Computed values

We ran r²SCAN on WCo2N3 (Cm, monoclinic) and found that its bulk modulus is 147 GPa.
When MgWO4 (magnesium tungsten oxide) (C2, monoclinic) is calculated with GGA-PBEsol, the bulk modulus is 104 GPa. In the lab, MgWO4 (wolframite, P2/c) shows a bulk modulus of 160 GPa (powder, high-pressure x-ray diffraction).
We ran r²SCAN on Ir8Sr3K (R32, rhombohedral) and found that its bulk modulus is 102 GPa.
When Mo7Si16PO48 (P1, triclinic) is calculated with r2SCAN+U, the bulk modulus is 118 GPa.
When Os2VGa (Fm-3m) is calculated with r²SCAN, the bulk modulus is 295 GPa.
When CoRb2Te3O12 (Pmna, orthorhombic) is calculated with r2SCAN+U, the bulk modulus is 124 GPa.
When Nb4Tl2O11 (P21/m, monoclinic) is calculated with r²SCAN, the bulk modulus is 41 GPa.
When LuCl2 (P63/mmc) is calculated with r2SCAN+D4, the bulk modulus is 26 GPa.
When La2SbF3 (P-3m1, trigonal) is calculated with r2SCAN+rVV10, the bulk modulus is 91 GPa.
We ran r²SCAN on RbSc4S6 (P21/m) and found that its bulk modulus is 42 GPa.
We ran r²SCAN on Ba4MnO6 (I4/mmm) and found that its bulk modulus is 93 GPa.
When Hf2Nb5C5 (P-1) is calculated with r²SCAN, the bulk modulus is 221 GPa.